Crystal & Space group & System & Functional & Cell volume per atom [Å3/atom] & experiment \\
\hline
cobalt platinum silicide CoPtSi4 & P4/mmm & - & SOGGA & 13.9 & - \\
In4GeBi2S & I-42m & - & mBEEF & 33.1 & - \\
copper silicide Cu5Si & P-62m & - & SOGGA11 & 12.8 & - \\
InGa3Te3Se & P3m1 & ε_biax = -1.5% in the (0001) plane & PET-OMat-S+D3(BJ) (machine-learned potential) & 29.1 & - \\
barium lanthanum selenide BaLa2Se3 & P-3m1 & - & MS0 & 30.7 & - \\
niobium silicide NbSi2 & P21/m & - & MACE-MPA-0 (machine-learned potential) & 14.9 & NbSi2 (P6222): volume 14.60 Å³/atom (diffraction) \\
In4As3Bi & P-43m & - & PET-OMAD-S (machine-learned potential) & 30.5 & - \\
tungsten nitride W2N & P63/mmc & ε_biax = +4.5% in the (10-10) plane & r2SCAN & 12.7 & - \\